DFT results

A sheet of ScSbSe2Te was studied in SevenNet-0 (machine-learned potential), where its lowest optical phonon at the zone centre (negative if imaginary) equals 27.05 cm⁻¹.
Within DFT-PBE, TiSiC2 (P3m1) (remark: doubtful) is found to have a mean electron mass of 0.93 electron masses.
As1 Ca3 Li3 P1 Sb1 (No. 174) was studied in MACE-MPA-0 (machine-learned potential) (remark: without LO-TO splitting), where its top optical phonon equals 335 cm⁻¹.
Fe1 Mn1 Ta1 (No. 38) was studied in PET-OMat-S (machine-learned potential), where its volume equals 13 Å³ per atom.
Within DFT-PBE, Co4 Ge1 Si3 (No. 146) (+1% uniaxial strain along [11-20]) is found to have an energy relative to the unstrained cell of 0.848 meV/atom and a uniaxial stress, positive in tension of 2.602 GPa.
YScInN3 (P3m1) (+4.5% shear strain between [11-20] and [1-100]) was studied in PBE0, where its computed smallest direct gap equals 3.722 eV.
Cu2 O2 Sr1 (No. 141) (+2% biaxial strain in the (110) plane) was studied in rigid-ion Morse (force field) (remark: doubtful: it relaxed to a cell whose proportions differ from the given one's by over 8%), where its volume equals 14 Å³ per atom.
A sheet of HgSiCSe (+3% biaxial strain in its plane) was studied in WC, where its computed band gap equals 0.0 eV.
As measured, Na2CO3 (C2/m) has a volume of 11.39 Å³/atom (110 K, diffraction). disodium carbonate (No. 12) was studied in PBE+D3, where its volume equals 12 Å³ per atom.
InGaO3 (R-3) was studied in DFT-PBEsol, where its static permittivity equals 14.
K3NaS2O8 (P-3m1) was studied in DFT-r2SCAN, where its computed smallest direct gap equals 6.466 eV.
H1 Ta1 V1 (No. 8) (-3% biaxial strain in the (001) plane) was studied in DFT-PBEsol, where its density of states within about 0.2 eV of the Fermi level equals 0.589 states/eV per atom, its mean Fermi velocity equals 4.519 10⁵ m/s, its energy relative to the unstrained cell equals 17.18 meV/atom and its mean in-plane stress, positive in tension equals -8.936 GPa.
orthorhombic perovskite strontium zirconium trioxide (No. 62) (+0.75% uniaxial strain along [010]) was studied in DFT-PBEsol (remark: doubtful), where its mean electron mass equals 0.69 electron masses.
Br1 Cl1 Cu2 (No. 38) was studied in PET-MAD-S 1.6 (machine-learned potential), where its energy of formation equals -0.3 eV per atom.
O6 Pb1 Sr1 Zr2 (No. 25) was studied in mBJ, where its mean electron mass equals 0.82 electron masses.
As2 Ni2 Sr1 (No. 129) was studied in optB88-vdW, where its energy of formation equals -0.7 eV per atom.
scandium sesquiselenide (No. 62) (+1% biaxial strain in the (100) plane) was studied in revTPSS, where its mean electron mass equals 0.73 electron masses.
CdGa2GeN4 (I-4) (+1.5% biaxial strain in the (001) plane) was studied in SevenNet-l3i5 (machine-learned potential), where its energy relative to the unstrained cell equals 3.416 meV/atom and its mean in-plane stress, positive in tension equals 2.841 GPa.
Hf2 Y1 Zr1 (No. 187) was studied in PET-MAD-S 1.6 (machine-learned potential), where its lowest optical phonon at the zone centre (negative if imaginary) equals 55.71 cm⁻¹.
Ge1 Hf2 N4 (No. 6) was studied in PET-MAD-S 1.6 (machine-learned potential), where its lowest optical phonon at the zone centre (negative if imaginary) equals -87.91 cm⁻¹.
Within PET-MAD-S 1.6 (machine-learned potential), Ge2 Se1 Te1 (No. 123) (at 0.5 GPa) is found to have a volume of 24 Å³ per atom.
Within PET-OMat-S+D3(BJ) (machine-learned potential), kappa-aluminum(III) oxide (+2% biaxial strain in the (001) plane) is found to have an energy relative to the unstrained cell of 9.983 meV/atom and a mean in-plane stress, positive in tension of 8.509 GPa.
Ti2RuCu (P21/m) was studied in DFT (LDA), where its lowest optical phonon at the zone centre (negative if imaginary) equals 96.74 cm⁻¹.
When LaAlO3 (perovskite, R-3c) is measured, the formation enthalpy is -1801.6 kJ/mol (298 K). Within DFT-r2SCAN, cubic lanthanum aluminium oxide (No. 221) is found to have an energy of formation of -3.6 eV per atom.
Al1 In2 P3 (No. 119) was studied in revTPSS, where its volume equals 24 Å³ per atom.
NiAs-type manganese monotelluride (-3% uniaxial strain along [0001]) was studied in DFT-PBE, where its net moment equals 0.0 μB per atom.
In experiments on unstrained Rb2GeS3 (C2/m), the volume is 30.40 Å³/atom (296 K, diffraction). Rb2GeS3 (C2/m) (+3% biaxial strain in the (001) plane) was studied in PET-OMat-S (machine-learned potential), where its volume equals 34 Å³ per atom.
In experiments on unstrained Mg2Pb (antifluorite, Fm-3m), the density is 5.1 g/cm³. antifluorite dimagnesium plumbide (+3% uniaxial strain along [001]) was studied in DFT-PBEsol, where its density equals 5.262 g/cm³, its mean distance to the nearest neighbour equals 2.972 Å, its shortest distance from Mg to its first shell of neighbours equals 2.972 Å, its longest distance from Mg to its first shell of neighbours equals 2.972 Å and its mean transverse strain equals -0.787 %.
Within DFT-PBEsol, cadmium indium oxide (No. 227) (on the lattice of ZnIn2O4) is found to have a mean distance to the nearest neighbour of 2.117 Å and a mean distance from the Cd site to its 4 nearest neighbours of 2.111 Å.
ZrSiC2 (Cm) was studied in rVV10, where its computed band gap equals 0.4 eV.
Within TPSS, defect chalcopyrite zinc indium selenide (remark: doubtful: it includes the strain energy of another functional's geometry) is found to have an energy of formation of -0.6 eV per atom.
Within DFT-PBEsol, a 2D sheet of Al1 Se2 Ta1 Te2 is found to have a lattice constant a of 3.396 Å, a lattice constant b of 6.752 Å, a mean distance to the nearest neighbour of 2.610 Å, a height between the outermost atoms of 3.429 Å, a shortest distance from Te to its first shell of neighbours of 2.798 Å and a longest distance from Te to its first shell of neighbours of 2.877 Å.